| Formula | Space group | Functional | Remark | Result | experiment |
|---|---|---|---|---|---|
| Lu2Mn2O7 | Fd-3m | r2SCAN+U | the magnetic order is undecided | largest atomic moment 2.69 μB; magnetisation 0.59 T | saturation moment per atom = 0.4727 μB (powder, 5 K, magnetization versus field) |
| orthorhombic nickel cyanamide (NiCN₂) | Pnnm | r2SCAN+rVV10 | - | largest atomic moment 1.53 μB; magnetisation 0.00 T; lead of parallel spins over the best other order -74.2 meV per magnetic atom | - |
| hexagonal CsF₄Fe | P6̄2m | r2SCAN | - | largest atomic moment 3.93 μB; magnetisation 0.00 T; lead of parallel spins over the best other order -98 meV per magnetic atom | - |
| monoclinic CoO₈P₂Si | C2 | r2SCAN | - | largest atomic moment 2.49 μB; magnetisation 0.00 T; lead of parallel spins over the best other order -3 meV per magnetic atom | - |